Simulation summary

Compound  Symmetry  experiment  Theory  Formation energy [eV/atom]
Cr₂S₃  Pnma  Cr2S3 (phase not stated): formation enthalpy = -110 kcal/mol (298 K)  r2SCAN  -1.00
Bi2ThO4F2  C2/m  -  r2SCAN  -2.65
Na₃TaTe₄  P4̄3m  -  r2SCAN  -0.76
Ca₂UO₄  Pbam  -  r²SCAN+U  -3.43
Y₂SnC₆  P3̄m1  -  r²SCAN+rVV10  -0.27
LuHfTe  I4/mmm  -  r²SCAN+rVV10  -0.74
LiNiO2  C2/m  LiNiO2 (R-3m): formation enthalpy = -593.2 kJ/mol (powder, 298 K, high-temperature oxide melt drop solution calorimetry)  r²SCAN+U+rVV10  -1.45
FeGeO₃ clinopyroxene  C2/c  -  r²SCAN+U  -1.77